Simulation summary

At the B3LYP level, a neutral Te monovacancy (V_Te) in ordered Hg0.5Cd0.5S0.5Te0.5 in R3m (28 atoms/cell) shows a computed largest spacing between adjacent energy levels near the Fermi level of 2.033 eV and a computed ε(lowest unoccupied) − ε(highest occupied) of 2.033 eV.

According to r²SCAN+rVV10, the neutral Ba self-interstitial (Ba_i) in BaSrGeO4 in P21/m (28 atoms/cell) has a computed largest spacing between adjacent energy levels near the Fermi level of 3.029 eV and a computed ε(lowest unoccupied) − ε(highest occupied) of 3.029 eV.

At the HSE06 level, Si substituting for P in AgZnPS4 in I-4 (1 in 5) shows a computed largest spacing between adjacent energy levels near the Fermi level of 3.579 eV and a computed ε(lowest unoccupied) − ε(highest occupied) of 0.000 eV. In the lab, undoped AgZnPS4 (phase not stated) shows a band gap of 2.76 eV.

At the HSE06 level, a neutral Se monovacancy (V_Se) (site 5 of 7) in ordered Cd0.75Zn0.25S0.125Se0.875 in P3m1 (48 atoms/cell) shows a computed largest spacing between adjacent energy levels near the Fermi level of 1.533 eV and a computed ε(lowest unoccupied) − ε(highest occupied) of 1.533 eV.

According to HSE06, PbCd5S3Se3 in Cm has a computed largest spacing between adjacent energy levels near the Fermi level of 1.642 eV and a computed ε(lowest unoccupied) − ε(highest occupied) of 1.642 eV.

According to HSE06, P substituting for Te (P_Te) (site 3 of 6) in MgHg2Te3 in P3m1 (1 of 18 replaced) has a computed largest spacing between adjacent energy levels near the Fermi level of 0.582 eV and a computed ε(lowest unoccupied) − ε(highest occupied) of 0.000 eV.

At the r²SCAN+D3(BJ) level, a neutral O interstitial in NaCd2GaO4 in I-42m (40-atom cell) shows a computed largest spacing between adjacent energy levels near the Fermi level of 1.173 eV and a computed ε(lowest unoccupied) − ε(highest occupied) of 1.173 eV.

At the DSH level, Ge substituting for O (Ge_O) in zircon-type yttrium orthovanadate (1 of 24 replaced) shows a computed largest spacing between adjacent energy levels near the Fermi level of 3.007 eV, a computed ε(lowest unoccupied) − ε(highest occupied) of 3.007 eV, a total magnetic moment per cell of 2 μB and a maximum local spin moment of 0.828 μB. In experiments on undoped YVO4 (I41/amd), the band gap is 3.8 eV.

At the DD-r²SCANH level, Cd substituting for Ge in Zr3GeO8 in I-42m (1 in 4) shows a computed largest spacing between adjacent energy levels near the Fermi level of 4.594 eV, a computed ε(lowest unoccupied) − ε(highest occupied) of 0.000 eV, a total magnetic moment per cell of 2 μB and a maximum local spin moment of 0.332 μB.

According to HSE06, Ag substituting for K in Fr2KFeF6 in Fm-3m (1 in 4) has a computed largest spacing between adjacent energy levels near the Fermi level of 4.095 eV, a computed ε(lowest unoccupied) − ε(highest occupied) of 4.095 eV, a total magnetic moment per cell of 20 μB and a maximum local spin moment of 4.347 μB.

According to r²SCAN, a neutral Sr monovacancy (V_Sr) in strontium pyroniobate in C2/m (33 atoms/cell) has a computed largest spacing between adjacent energy levels near the Fermi level of 3.232 eV and a computed ε(lowest unoccupied) − ε(highest occupied) of 0.982 eV. When undoped Sr2Nb2O7 (phase not stated) is measured, the band gap is 3.9 eV (indirect, with tail to 3.4 eV, photoelectrolysis quantum efficiency).

According to HSE06, Ni substituting for Si (Ni_Si) in Ag2ZnSiO4 in Pc (1 of 4 replaced) has a computed largest spacing between adjacent energy levels near the Fermi level of 1.194 eV, a computed ε(lowest unoccupied) − ε(highest occupied) of 0.534 eV, a total magnetic moment per cell of 4 μB and a maximum local spin moment of 2.055 μB.

At the HSE06 level, Te substituting for S (Te_S) (site 2 of 3) in ordered Sn0.5Ge0.5S0.375Se0.625 in Pm (1 of 6 replaced) shows a computed largest spacing between adjacent energy levels near the Fermi level of 1.253 eV and a computed ε(lowest unoccupied) − ε(highest occupied) of 1.253 eV.

At the GW (G₀W₀@HSE06) level, Ba6HfO8 in Fm-3m shows a computed largest spacing between adjacent energy levels near the Fermi level of 3.837 eV and a computed ε(lowest unoccupied) − ε(highest occupied) of 3.837 eV.

At the PBEsol level, neutral antisite Li on the K sublattice (Li_K) in KLiMgO2 in C2/m (30 atoms/cell) shows a computed largest spacing between adjacent energy levels near the Fermi level of 3.245 eV and a computed ε(lowest unoccupied) − ε(highest occupied) of 3.245 eV.

According to TPSSh, vesignieite BaH2Cu3V2O10 in C2/m (remark: not the ground state; doubtful) has a computed largest spacing between adjacent energy levels near the Fermi level of 1.659 eV.

At the HSE06 level, the neutral Al self-interstitial (Al_i) in Ga3Al3N5P in Cm (36 atoms/cell) shows a computed largest spacing between adjacent energy levels near the Fermi level of 0.884 eV and a computed ε(lowest unoccupied) − ε(highest occupied) of 0.000 eV.

At the DD-r²SCANH level, N substituting for O (N_O) (site 2 of 2) in LiC2HO2 in P-1 (1 of 16 replaced) shows a computed largest spacing between adjacent energy levels near the Fermi level of 6.120 eV, a computed ε(lowest unoccupied) − ε(highest occupied) of 6.120 eV, a total magnetic moment per cell of 1 μB and a maximum local spin moment of 0.662 μB.

At the M08-HX level, tetragonal zircon bismuth vanadate shows a computed largest spacing between adjacent energy levels near the Fermi level of 7.033 eV and a computed ε(lowest unoccupied) − ε(highest occupied) of 7.033 eV.

According to HSE03, Ge substituting for Bi (Ge_Bi) (site 3 of 3) in BiTeO4 in C2 (1 of 4 replaced) (remark: doubtful) has a computed largest spacing between adjacent energy levels near the Fermi level of 0.985 eV.

At the r²SCAN level, Cl substituting for Se (Cl_Se) (6-fold site) in K2PbZrSe4 in P2/m (1 of 16 replaced) shows a computed largest spacing between adjacent energy levels near the Fermi level of 0.498 eV and a computed ε(lowest unoccupied) − ε(highest occupied) of 0.498 eV.

At the HSE06 level, a neutral Se monovacancy (V_Se) (site 7 of 8) in Sn4PtS2Se8 in P3m1 (45 atoms/cell) shows a computed largest spacing between adjacent energy levels near the Fermi level of 0.663 eV, a computed ε(lowest unoccupied) − ε(highest occupied) of 0.663 eV, a total magnetic moment per cell of 0.000 μB and a maximum local spin moment of 0.000 μB.

According to DD-PBE0, Sr substituting for Mg (Sr_Mg) in wolframite-type magnesium tungstate in P2/c (12.5% Sr doping) has a computed largest spacing between adjacent energy levels near the Fermi level of 5.696 eV and a computed ε(lowest unoccupied) − ε(highest occupied) of 5.696 eV. When undoped MgWO4 (wolframite, monoclinic, P2/c) is measured, the band gap is 4.06 eV.

According to revM11, a neutral Ge monovacancy (V_Ge) in ordered HgSn0.5Ge0.5As2 in I-4 (32 atoms/cell) (remark: doubtful) has a computed largest spacing between adjacent energy levels near the Fermi level of 0.608 eV and a computed ε(lowest unoccupied) − ε(highest occupied) of 0.608 eV.

According to PBEsol, calcium titanate in R-3 has a computed largest spacing between adjacent energy levels near the Fermi level of 3.720 eV and a computed ε(lowest unoccupied) − ε(highest occupied) of 3.720 eV. Measurements on CaTiO3 (orthorhombic, Pnma) find a band gap of 3.6 eV.

At the r²SCAN+rVV10 level, LiFeSn2O6 in C2/c (remark: not the ground state) shows a computed largest spacing between adjacent energy levels near the Fermi level of 1.643 eV and a computed ε(lowest unoccupied) − ε(highest occupied) of 1.643 eV.

At the DD-RSH-CAM level, a neutral S monovacancy (V_S) (site 2 of 2) in ordered Cd0.5Zn0.5S0.75Se0.25 in Fmm2 (32 atoms/cell) shows a computed largest spacing between adjacent energy levels near the Fermi level of 2.352 eV and a computed ε(lowest unoccupied) − ε(highest occupied) of 2.352 eV.

According to PBEsol, I substituting for Te (I_Te) (site 1 of 2) in Cu2CdGeSTe3 in Cm (1 of 12 replaced) has a computed largest spacing between adjacent energy levels near the Fermi level of 0.224 eV and a computed ε(lowest unoccupied) − ε(highest occupied) of 0.000 eV.

At the WC level, Sc3InGa2N6 in Pm shows a computed largest spacing between adjacent energy levels near the Fermi level of 0.758 eV and a computed ε(lowest unoccupied) − ε(highest occupied) of 0.758 eV.

At the rMS-RPBEl level, GaAl5N5P in R3 shows a computed largest spacing between adjacent energy levels near the Fermi level of 2.462 eV and a computed ε(lowest unoccupied) − ε(highest occupied) of 2.462 eV.

According to PBEsol, Ca2SnSe4 in Cmmm has a computed largest spacing between adjacent energy levels near the Fermi level of 0.614 eV and a computed ε(lowest unoccupied) − ε(highest occupied) of 0.342 eV.

At the HSE06 level, N substituting for O (N_O) in hexalithium uranate in R-3m (1 of 24 replaced) shows a computed largest spacing between adjacent energy levels near the Fermi level of 1.908 eV, a computed ε(lowest unoccupied) − ε(highest occupied) of 1.900 eV, a total magnetic moment per cell of 1 μB and a maximum local spin moment of 0.436 μB.